{"formula": "Cd2GeSiO6", "sg": "R3", "case": "+2.4% uniaxial strain along [0001]", "xc": "GGA-PBEsol", "ε_s": 14}
{"formula": "ordered MoS0.5Se1.5", "sg": "P-6m2", "case": "+1.5% biaxial strain in the (0001) plane", "xc": "MS2", "directionally averaged hole effective mass (harmonic mean) [m_0]": 0.954}
{"formula": "ZrCo3B2", "sg": "P6/mmm", "case": "-1% uniaxial strain along [11-20]", "xc": "GGA-PBEsol", "near-Fermi-level density of states (DOS, window half-width ≈ 0.2 eV) [states/eV per atom]": 0.544, "strain energy E_s [meV atom⁻¹]": 0.941, "tension-positive uniaxial stress [GPa]": -3.305}
{"formula": "Ta3S2", "sg": "Aem2", "case": "+1.5% biaxial strain in the (100) plane", "xc": "CHGNet 0.3.0 (machine-learned potential)", "strain energy E_s [meV atom⁻¹]": 1.902, "average of the two in-plane principal stresses (tension taken as positive) [GPa]": 1.058}
{"formula": "CaPd2As2", "sg": "I4/mmm", "case": "-4.5% biaxial strain in the (001) plane", "xc": "rSCAN", "near-Fermi-level density of states (DOS, window half-width ≈ 0.2 eV) [states/eV per atom]": 0.455, "average of the two in-plane principal stresses (tension taken as positive) [GPa]": -5.587}
{"formula": "CoVAsP", "sg": "P3m1", "case": "at 1.5 GPa", "xc": "GGA-PBEsol", "near-Fermi-level density of states (DOS, window half-width ≈ 0.2 eV) [states/eV per atom]": 0.675, "avg. Fermi velocity v_F [10⁵ m/s]": 3.092}
{"formula": "LiHgPO4", "sg": "Pnma", "xc": "GGA-PBE", "remark": "doubtful: it includes the strain energy of another functional's geometry", "formation energy [eV atom⁻¹]": -1.9}
{"formula": "ordered Si0.5Sn0.5", "sg": "I-4m2", "xc": "LDA", "lattice constant a [Å]": 5.264, "lattice constant c [Å]": 2.970, "theoretical density [g/cm3]": 5.924, "mean distance to the closest neighbouring atom [Å]": 2.735}
{"formula": "CdSnO3", "sg": "Pnma", "xc": "r²SCAN", "theoretical minimum direct band gap [eV]": 1.559, "experiment": "band gap = 3.0 eV (powder)"}
{"formula": "RbYCdN2", "sg": "P222", "case": "+2.4% biaxial strain in the (100) plane", "xc": "PBE0@PBE", "theoretical energy band gap [eV]": 1.6}
{"formula": "Pb2NbSnO6", "sg": "P4/mmm", "xc": "GGA-PBEsol", "average volume per atom [Å³ per atom]": 14}
{"formula": "MoP", "sg": "P-6m2", "xc": "GGA-PBE", "bulk resistivity × MFP, basal plane [10⁻¹⁶ Ω m²]": 12.76, "bulk resistivity × MFP, c direction [10⁻¹⁶ Ω m²]": 9.062}